Computed values

formula, symmetry, case, theory, remark, result, experiment
rhombohedral Be₂NiPdO₆, R3, -, DFT (PBEsol), -, electron effective mass 1.55 m₀, -
KNbN2, Fd-3m, -, r2SCAN meta-GGA, -, electron effective mass 0.46 m₀, -
HfNiSi3, P2/m, -1.6% biaxial strain in the (100) plane, r2SCAN meta-GGA, -, longest Ni–neighbour distance in the first coordination sphere 2.257 Å; out-of-plane strain normal to (100) 1.221 %, -
NbMo5, P-3m1, -, TM, -, mean atomic volume 16 Å³/atom, -
tetragonal C₄H₁₂I₂CuN₂₀, P4nc, -, r²SCAN+D3(BJ)-ATM, -, magnetic moment per atom 0.0 μB per atom, -
rhombohedral TaMo₂Ni, R3̄m, -, DFT (PBEsol), -, "near-Fermi-level density of states (DOS, window half-width ≈ 0.2 eV) 0.920 states/eV per atom; ⟨v_F⟩ 3.981 10⁵ m/s", -
rhombohedral CsNa₂Bi, R3̄m, -, HSEsol, -, calculated direct band gap 0.414 eV; harmonic average of the effective mass of holes over crystal directions 0.153 m₀, -
tetragonal Ti₃Cu₄, I4/mmm, (001)-plane biaxial strain: +2.4%, LDA (VWN), doubtful: the smearing may have much effect on the result, maximum local spin moment 0.000 Bohr magnetons, "unstrained Ti3Cu4 (I4/mmm): ordered moment = 0.17 μB (single crystal, for Ti, 5 K, single-crystal neutron diffraction)"
monoclinic Sc₂PdSi₂, C2/m, +2.4% strain applied along the [001] axis, MS0, "doubtful: the average over energy may be far from the value at the Fermi level itself, and can even change the other way", "near-Fermi-level density of states (DOS, window half-width ≈ 0.2 eV) 0.673 states/eV per atom", -
rhombohedral Ni₂AgAl₄, R3m, -, BEEF-vdW, -, "near-Fermi-level density of states (DOS, window half-width ≈ 0.2 eV) 0.447 states/eV per atom", -
Cs2AgAuCl6, I4/mmm, +2.4% uniaxial strain along [001], DFT (PBEsol), -, mean atomic volume 29 Å³/atom, unstrained Cs2AgAuCl6 (I4/mmm): volume = 29.98 Å³/atom (diffraction)
tetragonal FeIr₆Cu, P4/mmm, -, HSE06 hybrid DFT, -, "near-Fermi-level density of states (DOS, window half-width ≈ 0.2 eV) 0.638 states/eV per atom; spin polarization ratio near the Fermi energy -22.00 %; maximum local spin moment 3.615 Bohr magnetons", -